- ordered Mg1.5Zn0.5Au (#65): AM05 theoretical band-gap energy 0.00 eV
- CaZnHgF6 (#44): DFT-HSE06 electron effective mass 0.51 m_0
- RhPtNiAl3 (P3m1), -1.5% biaxial strain in the (0001) plane: DFT-r2SCAN lattice strain perpendicular to the (0001) planes 1.174 %
- monoclinic arsenic(III) selenide (#14), ε = -3% along [001], all other strain components zero: HSE06+D3(BJ) (remark: without LO-TO splitting) highest phonon wavenumber at q = 0 (without LO–TO splitting) 295 cm^-1
- SnSi3 (Pmmn), -2.25% biaxial strain in the (010) plane: DFT-HSE06 theoretical minimum direct band gap 0.584 eV, E_strain 13.27 meV/atom, average in-plane stress (σ_xx + σ_yy)/2 (tensile > 0) -4.122 GPa
- Ag2Al2STe2Se (#5): DFT-PBEsol incompressibility 38 GPa
- Ag2ZnSiO4 (#7), uniaxial [001] strain of -0.5%: DFT-HSE06 volume 13.2 Å³ per atom [experimental value: unstrained Ag2ZnSiO4 (Pc): volume = 12.98 Å³/atom (diffraction)]
- NbAg2Cu (#123), fixed NbRu2Cu cell: DFT-PBEsol c-axis Drude plasma frequency 5.161 eV, orientation-averaged ρλ product 6.898 10⁻¹⁶ Ω m², basal-plane ρλ 8.262 10⁻¹⁶ Ω m², bulk resistivity × MFP, c direction 5.185 10⁻¹⁶ Ω m²